Calculated properties

Q: What does HSE06 give for a Pd_{Ir} center in Ir-Rh-Ni compound IrRhNi2 [I-4m2, #119] (substituted fraction x = 1/9)?
A: The electronic density of states near the Fermi level (within about 0.4 eV) is 0.779 states/eV per atom.

Task: estimate the HSE06 result for a neutral Ar interstitial in LaPt2Zn4 [P42/mnm] (28-atom cell).
Answer: electronic density of states near the Fermi level (within about 0.4 eV) 0.288 states/eV per atom

Task: estimate the rev-vdW-DF2 result for a Ta_{Mo} center in ZrMo2B4 (zirconium molybdenum boride) [C2/m, #12] (substituted fraction x = 1/10).
Answer: electronic density of states near the Fermi level (within about 0.4 eV) 0.352 states/eV per atom

Task: estimate the MS1 result for Zr substituting for V in Ti2V2GeSi [P4mm] (1 in 8).
Answer: electronic density of states near the Fermi level (within about 0.4 eV) 0.607 states/eV per atom

Task: estimate the PBEsol+DMFT result for HfNi6Sb (hafnium nickel antimonide) [P4/mmm, #123].
Answer: computed band-gap energy 0.00 eV

Task: estimate the r²SCAN result for the Yb-Au compound YbAu2 [I4/mmm, #139].
Answer: lattice parameter a 3.713 Å and mass per unit volume 15.07 g cm⁻³
Experimentally, it has a = 3.633, c = 8.883 Å (diffraction).

Task: estimate the PBEsol result for the (10-11) surface of La2Al2Se [R-3m] (14.9 Å film).
Answer: electronic density of states near the Fermi level (within about 0.2 eV) 0.486 states/eV per atom

Task: estimate the LDA result for the Hf-Ta-Mo-Nb compound Hf4Ta3MoNb4 [I4mm, #107] (remark: doubtful: it includes the strain energy of another functional's geometry).
Answer: mixing enthalpy with respect to P4/nmm HfTaNb and P4/nmm HfMoNb 7.112 meV per atom

Q: What does r2SCAN+rVV10 give for Pd substituting for Ru in RuIrCo [I4mm] (1 in 9)?
A: The substitutional energy is 0.26 eV.

Task: estimate the HSE06 result for the Ti-Cu compound Ti5Cu3 [P4/mmm, #123].
Answer: electronic density of states near the Fermi level (within about 0.4 eV) 0.565 states/eV per atom

Q: What does rev-vdW-DF2 give for yttrium fluoroselenide(11-20) surface [P6_3/mmc, #194] (film 9.9 angstroms in thickness)?
A: The computed band-gap energy is 2.25 eV.

Q: What does HSE06 give for the (100) face of Y-Rh-Zn compound YRh2Zn2 [P4/mbm, #127] (film 7.2 angstroms in thickness) (remark: doubtful: it includes the strain energy of another functional's geometry)?
A: The γ_surf is 1.67 J m⁻².

Task: estimate the mBEEF result for Sr2SiGeS6 [Fm-3m, #225].
Answer: electronic density of states near the Fermi level (within about 0.4 eV) 0.495 states/eV per atom

Task: estimate the HISS result for a 2D sheet of In2S2Se.
Answer: IP 7.46 eV

Task: estimate the HSE06 result for a S_{O} center (site 3 of 3) in brownmillerite-type dicalcium aluminate (substituted fraction x = 1/20).
Answer: lattice parameter a 14.76 Å, b-axis lattice constant 5.423 Å, lattice constant c 5.255 Å, mean dopant–nearest-neighbour distance 2.116 Å and atomic volume change ΔΩ/Ω0 3.552 %

Task: estimate the r²SCAN result for In2Ag2STe2Se [C2, #5].
Answer: volume 29.9 Å3/atom

Task: estimate the r2SCAN+rVV10 result for a Sc_{Zr} center (next to 6 S) in Zr3S3Se2Te [P3m1, #156] (substituted fraction x = 1/12).
Answer: substitutional energy 0.17 eV

Q: What does r²SCAN give for the (100) face of BaIr2As2 (barium iridium arsenide) [I4/mmm, #139] (film 8.1 angstroms in thickness)?
A: The work function is 3.56 eV.

Task: estimate the r2SCAN+D3(BJ) result for Bi7SbS12 [Pm, #6].
Answer: electron band mass 0.50 m_0

Task: estimate the SCAN result for MgCd3TeSe3 [R3m].
Answer: computed band-gap energy 1.33 eV

Q: What does PBEsol give for the Y-Pd-Sn compound Y2Pd4Sn [R-3m, #166]?
A: The bulk modulus B is 109 GPa.

Task: estimate the r²SCAN result for Zn4HgS3Se2 [Imm2, #44].
Answer: hole effective mass mh* harmonically averaged over directions 0.328 m_0

Task: estimate the r2SCAN+rVV10 result for Cs2KCrBr6 [Fm-3m].
Answer: electron band mass 1.02 m_0

Q: What does HSE06 give for a (100) film of PdCu3 (about 7 Å thick, with Zn for the outermost Cu)?
A: The work function is 4.40 eV.

Q: What does mTASK give for a Ge_{O} center in AgNCO [Cmcm, #63] (substituted fraction x = 1/8)?
A: The computed largest energy gap near the Fermi level is 1.192 eV and the computed highest occupied to lowest unoccupied eigenvalue gap is 1.192 eV.
Experiment gives undoped AgNCO (Cmcm) an optical gap of 4.0 eV (optical).

Q: What does HSE06+D3 give for a 2D sheet of Bi2ScSbTe6 [Pm, #6] (number of layers: 1)?
A: The cleaving energy is 0.24 J m⁻².

Task: estimate the PBEsol result for ScAcTeO6 [P312, #149].
Answer: hole effective mass mh* harmonically averaged over directions 1.650 m_0, GH 51.23 GPa, aggregate Young's modulus Y (VRH) 135.3 GPa, c11 222.4 GPa and c12 111.2 GPa

Q: What does SOGGA11 give for Heusler AlCo2Ta?
A: The electronic density of states near the Fermi level (within about 0.4 eV) is 0.639 states/eV per atom, the spin polarization P close to the Fermi level is -4.64 % and the largest local magnetic moment (spin contribution) is 0.902 μ_B.
Measurements on AlCo2Ta (Fm-3m) find an ordered moment of 0.75 μB (for Co).

Q: What does r2SCAN+rVV10 give for a 2D sheet of PtTeCl2 [P-1, #2] (number of layers: 1)?
A: The IP is 7.15 eV.

Q: What does r²SCAN give for Sc2Sn5Ge (scandium tin germanide) [Amm2, #38]?
A: The average nearest-neighbor distance around Sn (CN = 12) is 3.346 Å.

Q: What does LDA give for the Y-Pd-In compound YPd9In2 [P4/mmm, #123]?
A: The electronic density of states near the Fermi level (within about 0.4 eV) is 0.708 states/eV per atom.

Q: What does PBEsol give for a neutral Au_{Ag} center (site 3 of 3) in Au-Ag-Bi compound Au4Ag3Bi [Pmma, #51] (32-site supercell, all Δμ = 0 relative to the elemental phases) (remark: doubtful: the cell, or its vacuum, may be too small for this result)?
A: The E_form is 0.04 eV.